First-principles data

crystal & space group & system & method & remark & theoretical smallest direct gap [eV] & experimental value \\
\hline
orthorhombic ZnCdSeTe & Pmm2 & +2% uniaxial strain along [010], other dimensions held & HSEsol & - & 1.351 & - \\
tetragonal SrMg₂N₂ & P4mm & -1% uniaxial strain along [100] & PBEsol & - & 1.387 & - \\
rutile tin dioxide & P4₂/mnm & - & PBE0@PBE & - & 3.476 & band gap = 3.6 eV (bulk) \\
tetragonal ScGaN₂ & P4/mmm & -0.8% uniaxial strain along [100] & HSE06 & - & 1.393 & - \\
tetragonal Sr₂HfPbO₆ & P4/mmm & - & HSE06@PBE & - & 3.273 & - \\
tin monoxide (SnO) & - & ultrathin sheet, +0.8% biaxial strain in its plane & PBEsol & - & 2.834 & - \\
tungsten ditelluride (WTe₂) & - & ultrathin sheet, +1% biaxial strain in its plane & HSEsol & - & 1.521 & - \\
Pb₂SSe & - & ultrathin sheet, +4% uniaxial strain along a shortest lattice vector & PBEsol & - & 1.211 & - \\
rhombohedral GeSi₃ & R3m & +3% biaxial strain in the (0001) plane, other dimensions held & PBEsol & - & 0.507 & - \\
tetragonal Sr₂HfZrO₆ & P4/mmm & - & r2SCAN & - & 4.309 & - \\
rhombohedral AuTaN₂ & R3̄m & - & PBEsol & - & 0.386 & - \\
θ-alumina & C2/m & +1.6% uniaxial strain along [010] & HSE06@PBE & - & 6.893 & unstrained Al2O3 (α (sapphire), R-3c): band gap = 8.8 eV \\
rhombohedral tungsten dioxide (WO₂) & R3m & - & RPBE & - & 1.525 & - \\
trigonal SnPtS₂Se₂ & P3m1 & +3.38% shear strain between [11-20] and [0001] & PBE0@PBE & doubtful & 2.445 & - \\
zincblende gallium nitride & - & +3% uniaxial strain along [111], other dimensions held & PBE & - & 1.274 & unstrained GaN (zinc blende, F-43m): band gap = 3.28 eV (direct) \\
monoclinic zirconia & P2₁/c & +1.6% biaxial strain in the (010) plane & GW (G0W0 from PBEsol) & - & 5.340 & unstrained ZrO2 (monoclinic, P21/c): smallest direct gap = 5.3 eV (electron energy loss spectroscopy) \\
tetragonal Y₂S₂Te & I4/mmm & at 2 GPa & HSE06@PBE & - & 1.769 & - \\
SiGeN2O & P21 & - & GW (G0W0 from PBE) & - & 5.990 & - \\
rhombohedral silver sulfide bromide (Ag₃SBr) & R3 & - & HSE06 & - & 1.723 & - \\
tetragonal PbTiO3 & P4mm & +3% uniaxial strain along [110] & rVV10 & - & 2.744 & - \\
hexagonal AlB₅N₆ & P6̄2m & - & r2SCAN+D3(BJ) & - & 4.468 & - \\
orthorhombic Sc₂AlGaN₄ & Pmmm & - & r2SCAN & - & 1.255 & - \\
monoclinic GeSi₅N₈ & Pm & - & GFN1-xTB (tight binding) & - & 4.116 & - \\
orthorhombic HfMoO₅ & Pmn2₁ & +1.2% uniaxial strain along [010] & PBE & - & 0.747 & - \\